Calculated properties

At the HSE06 level, lanthanum oxytelluride (No. 139) shows a volume of 22.3 Å³ per atom. Experiment gives La2O2Te (I4/mmm) a volume of 22.26 Å³/atom (diffraction).
At the r2SCAN level, sulfospurrite (calcium silicosulfate) shows a volume of 13.3 Å³ per atom. In the lab, it shows a volume of 13.44 Å³/atom (diffraction).
At the r2SCAN level, ZnCoSc2 (No. 123) shows a volume of 17.1 Å³ per atom.
According to r²SCAN+D4, SbAs3Te6 (No. 11) has a volume of 31.6 Å³ per atom.
At the r²SCAN+rVV10 level, HgMoO4 (C2/c) shows a volume of 13.4 Å³ per atom. Experiment gives HgMoO4 (C2/c) a volume of 13.58 Å³/atom (diffraction).
According to r²SCAN+rVV10, CdHgMg2Se4 (No. 82) has a volume of 27.3 Å³ per atom.
According to r²SCAN+U, columbite cobalt(II) niobate has a volume of 11.4 Å³ per atom. In the lab, CoNb2O6 (Pbcn) shows a volume of 11.32 Å³/atom (diffraction).
At the r²SCAN+U level, TiNiF6 (No. 148) shows a volume of 12.6 Å³ per atom.
According to r2SCAN, V3MoO6 (R32) has a volume of 10.2 Å³ per atom.
According to r²SCAN+rVV10, VTe2 (C2/m) has a volume of 25.9 Å³ per atom. Measurements on it find a volume of 24.47 Å³/atom (diffraction).
According to r2SCAN, Al3Tc4 (No. 139) has a volume of 13.9 Å³ per atom.
According to vdW-DF-cx, NbTe5 (No. 63) has a volume of 30.0 Å³ per atom.